Simulation summary

Crystal	Case	Theory	Calculated band gap [eV]	observed
α-titanium	+3.6% shear strain between [0001] and [11-20]	HSE06	0.00	unstrained Ti (P63/mmc): band gap 0 eV (a metal, no gap)